Computed values

crystal & space group & case & measured & functional & remark & result \\
\hline
SiCl$_{4}$ & C2/c & - & - & rev-vdW-DF2 & - & onset of strong absorption (10 per μm) 5.906 eV; reflectance at 589 nm 8.172 %; refractive index at 589 nm 1.801; extinction coefficient at 589 nm 0.000; refractive index at 193 nm 2.374; extinction coefficient at 193 nm 0.232 \\
WRu$_{2}$Ni$_{3}$Al$_{4}$ & P4mm & - & - & HSE12 & - & density of states within about 0.2 eV of the Fermi level 0.309 states/eV per atom \\
Mg2C3 & Pnnm & - & - & DFT-HSE06 & - & calculated band gap 2.4 eV \\
Pb8S5SeTe2 & P2/m & +4.5% uniaxial strain along [001] & - & DFT-HSE06 & - & calculated band gap 0.4 eV \\
PoBiBr & P3m1 & - & - & MS1 & - & mean electron effective mass 0.13 electron masses \\
TaNb$_{10}$ & C2/m & at 5 GPa & - & DFT-r2SCAN & - & longest distance from Nb to its first shell of neighbours 2.849 Å; change in volume -2.660 % \\
ordered Sn$_{0.375}$Ge$_{0.625}$Se & Cm & Cm order with 75% unlike pairs & - & sX-LDA & - & calculated smallest direct gap 1.092 eV \\
Y3Zn2Ga & P-3m1 & +2.4% biaxial strain in the (0001) plane & - & HSEsol & - & calculated band gap 0.0 eV \\
AgCu$_{2}$PSe$_{4}$ & I$\bar{4}$2m & - & - & vdW-DF3-opt1 & - & formation energy -0.1 eV per atom \\
CaZn & Cmcm & - & - & DFT-PBEsol & - & density of states within about 0.2 eV of the Fermi level 0.814 states/eV per atom \\
Mn5FeC2 & Pmn21 & at 6 GPa & - & DFT (LDA) & - & density of states within about 0.4 eV of the Fermi level 1.129 states/eV per atom \\
CsKGe$_{2}$Sb$_{2}$ & P3m1 & - & - & DFT-PBEsol & - & elastic constant C33 45.74 GPa; elastic constant C44 16.52 GPa; median energy of the optical transitions 2.681 eV; Poisson's ratio (Hill average) 0.250; longitudinal speed of sound in a polycrystal 3.270 km/s; transverse speed of sound in a polycrystal 1.887 km/s \\
VGaF$_{3}$ & Pm$\bar{3}$m & +2% biaxial strain in the (001) plane, other dimensions held & - & PBEsol+DMFT & - & largest lasting moment of a d shell in the paramagnet 2.952 μB; largest instantaneous moment of a d shell 2.992 μB \\
In4Si3GeO14 & R-3m & - & - & evGW@r2SCAN & - & calculated smallest direct gap 4.521 eV; median energy of the optical transitions 13.11 eV \\
HfFe4Ag & F-43m & - & - & DFT-HSE06 & without LO-TO splitting & highest zone-center phonon frequency 343 cm⁻¹ \\
CO2 & P42/mnm & - & - & DFT-HSE06 & doubtful: it includes the strain energy of another functional's geometry & energy relative to the Cc structure 1125 meV/atom \\
rocksalt HgSe & - & started as rocksalt & - & DFT-r2SCAN & - & density of states within about 0.2 eV of the Fermi level 0.506 states/eV per atom; mean Fermi velocity 6.010 10⁵ m/s \\
Y2TiFe3Ge4 & C222 & - & - & DFT-r2SCAN & - & density of states within about 0.2 eV of the Fermi level 0.389 states/eV per atom; spin polarisation near the Fermi level -10.11 %; largest spin moment on one atom 2.685 μB \\
Co$_{2}$In & C2/m & - & - & DFT-PBEsol & - & volume 14 Å³ per atom \\
Mn$_{2}$PdAuSb$_{2}$ & P$\bar{4}$m2 & - & - & mBEEF & - & density of states within about 0.2 eV of the Fermi level 0.198 states/eV per atom; spin polarisation near the Fermi level 60.43 %; largest spin moment on one atom 4.290 μB \\
Zn3SnPb2As3Sb3 & Cm & - & - & PET-MAD-S 1.6 (machine-learned potential) & without LO-TO splitting & highest zone-center phonon frequency 223 cm⁻¹ \\
PtAgCu2 & P2/m & - & - & MACE-MPA-0 (machine-learned potential) & - & volume 15 Å³ per atom \\
BaCu2Bi4 & Cmmm & +1.6% biaxial strain in the (010) plane & - & r2SCAN+D3(BJ) & - & longest distance from Cu to its first shell of neighbours 2.560 Å; strain normal to the (010) plane -1.549 % \\
Al2SeSCl2 & Pm & +2.4% uniaxial strain along [010], other dimensions held & - & GW (G0W0@HSE06) & - & onset of strong absorption (10 per μm) 6.598 eV; reflectance at 589 nm 9.389 %; refractive index at 589 nm 1.884; extinction coefficient at 589 nm 0.000; refractive index at 193 nm 2.481; extinction coefficient at 193 nm 0.074 \\
Zr$_{10}$CrW & P$\bar{1}$ & +1.6% biaxial strain in the (001) plane, other dimensions held & - & DFT-PBEsol & - & density of states within about 0.4 eV of the Fermi level 1.397 states/eV per atom; energy relative to the unstrained cell 7.817 meV/atom; mean in-plane stress, positive in tension 3.632 GPa \\
Au$_{4}$Ga$_{3}$Pb$_{3}$ & P3m1 & - & - & DFT-PBEsol & - & formation energy -0.1 eV per atom \\
Sn & Pm-3m & - & Sn (I41/amd): volume = 27.06 Å³/atom (298 K, diffraction) & rev-vdW-DF2 & - & volume 31 Å³ per atom \\
La$_{2}$OsRu$_{2}$Ni & C2/m & - & - & DFT-PBEsol & - & density of states within about 0.2 eV of the Fermi level 0.679 states/eV per atom \\
tetragonal MoTi2CN2 & I4mm & at a pressure of 8 GPa & - & DFT-r2SCAN & - & density 6.655 g/cm³; mean distance to the nearest neighbour 2.076 Å; mean distance from the Mo site to its 6 nearest neighbours 2.141 Å \\
ZrPd$_{3}$ & Pm$\bar{3}$m & - & - & DFT-PBEsol & - & elastic constant C44 106.1 GPa; Poisson's ratio (Hill average) 0.302; longitudinal speed of sound in a polycrystal 5.396 km/s; transverse speed of sound in a polycrystal 2.875 km/s; elastic Debye temperature 382.5 K \\
CoNi$_{3}$Ge$_{2}$Si$_{2}$ & Pm & - & - & MACE-MPA-0 (machine-learned potential) & - & lowest optical phonon at the zone centre (negative if imaginary) 122.8 cm⁻¹ \\
Ti$_{3}$Ni$_{2}$Si$_{3}$Ge & Cm & on the lattice of Hf3Ni2Si3Ge & - & r2SCAN+rVV10 & - & density of states within about 0.2 eV of the Fermi level 0.548 states/eV per atom \\